{"formula": "Cu2CdSnS3Se", "sg": "Cm", "case": "neutral vacant S site (site 1 of 2), 32-site supercell", "xc": "DFT-r2SCAN", "theoretical largest eigenvalue gap in the neighborhood of the Fermi level [eV]": 0.458, "theoretical E_gap (HOMO-LUMO) [eV]": 0.458}
{"formula": "RbAg3Se2", "sg": "P-3m1", "case": "Br incorporated on the Se sublattice, 1 of 12 replaced", "xc": "DD-r2SCANH", "remark": "doubtful", "theoretical largest eigenvalue gap in the neighborhood of the Fermi level [eV]": 1.500}
{"formula": "H3OBr", "case": "neutral vacant H site in a sheet, 35-site supercell", "xc": "MS-B86bl", "theoretical largest eigenvalue gap in the neighborhood of the Fermi level [eV]": 4.047, "theoretical E_gap (HOMO-LUMO) [eV]": 1.133}
{"formula": "H4NI", "sg": "P4/nmm", "xc": "DD-RSH-CAM", "theoretical largest eigenvalue gap in the neighborhood of the Fermi level [eV]": 6.109, "theoretical E_gap (HOMO-LUMO) [eV]": 6.109}
{"formula": "α-As2Te3", "sg": "C2/m", "case": "B substituting for Te (site 3 of 3), 1 in 18", "xc": "TASK", "theoretical largest eigenvalue gap in the neighborhood of the Fermi level [eV]": 0.275, "theoretical E_gap (HOMO-LUMO) [eV]": 0.000, "expt.": "undoped As2Te3 (C2/m): band gap 1.0 eV (298 K)"}
{"formula": "layered LiRhO2", "xc": "DFT-PBEsol", "theoretical largest eigenvalue gap in the neighborhood of the Fermi level [eV]": 1.369, "theoretical E_gap (HOMO-LUMO) [eV]": 1.369}
{"formula": "BaZnSe2", "sg": "P42/m", "case": "Sb incorporated on the Zn sublattice, 1 of 8 replaced", "xc": "HSE12", "theoretical largest eigenvalue gap in the neighborhood of the Fermi level [eV]": 1.300, "theoretical E_gap (HOMO-LUMO) [eV]": 1.300, "net magnetic moment of the simulation cell (spin only) [μB]": 1, "largest single-site spin moment (m_max) [μB]": 0.330}
{"formula": "Hf2TiGeO8", "sg": "P2", "case": "neutral Ge antisite on the Hf site (site 2 of 2), 36-site supercell", "xc": "DFT-r2SCAN", "theoretical largest eigenvalue gap in the neighborhood of the Fermi level [eV]": 3.324, "theoretical E_gap (HOMO-LUMO) [eV]": 3.324}
{"formula": "GaAs (gallium arsenide)", "case": "Mo incorporated on the Ga sublattice, 1 of 16 replaced", "xc": "DFT-PBEsol", "remark": "doubtful", "theoretical largest eigenvalue gap in the neighborhood of the Fermi level [eV]": 0.314, "expt.": "undoped GaAs (F-43m): band gap 1.42 eV (298 K, direct)"}
{"formula": "ordered Cd0.5Hg0.5S0.75Te0.25", "sg": "Pm", "case": "neutral Cd antisite on the Hg site (next to 3 S and 1 Te), 32-site supercell", "xc": "DFT-HSE06", "theoretical largest eigenvalue gap in the neighborhood of the Fermi level [eV]": 0.550, "theoretical E_gap (HOMO-LUMO) [eV]": 0.550}
{"formula": "BaYCuTe3", "sg": "Cmcm", "case": "Br incorporated on the Te sublattice (6-fold site), 1 of 18 replaced", "xc": "DFT-HSE06", "theoretical largest eigenvalue gap in the neighborhood of the Fermi level [eV]": 1.202, "theoretical E_gap (HOMO-LUMO) [eV]": 0.000}
{"formula": "YSc5AlN7", "sg": "Cm", "case": "neutral Sc vacancy (site 4 of 5), 42-atom cell", "xc": "DFT-r2SCAN", "theoretical largest eigenvalue gap in the neighborhood of the Fermi level [eV]": 0.948, "theoretical E_gap (HOMO-LUMO) [eV]": 0.000}
{"formula": "BiGaO3", "sg": "Pmc21", "case": "neutral vacant O site (site 1 of 3), 30-site supercell", "xc": "DFT-PBEsol", "theoretical largest eigenvalue gap in the neighborhood of the Fermi level [eV]": 1.181, "theoretical E_gap (HOMO-LUMO) [eV]": 1.181}
{"formula": "Cs2Li2HfSe4", "sg": "C222", "case": "neutral native Hf interstitial, 36-site supercell", "xc": "HSE06+SOC", "theoretical largest eigenvalue gap in the neighborhood of the Fermi level [eV]": 2.317, "theoretical E_gap (HOMO-LUMO) [eV]": 0.736}
{"formula": "Ag3NO3Se", "sg": "R3c", "case": "Bi incorporated on the Se sublattice, 1 of 4 replaced", "xc": "BLYP", "theoretical largest eigenvalue gap in the neighborhood of the Fermi level [eV]": 0.489, "theoretical E_gap (HOMO-LUMO) [eV]": 0.000}
{"formula": "4H-gallium selenide", "case": "Te incorporated on the Se sublattice (site 3 of 4), 1 of 24 replaced", "xc": "DD-r2SCANH", "theoretical largest eigenvalue gap in the neighborhood of the Fermi level [eV]": 2.140, "theoretical E_gap (HOMO-LUMO) [eV]": 2.140, "expt.": "GaSe (P63mc): band gap 2.3 eV (film, 3 layers, 77 K, scanning tunnelling spectroscopy)"}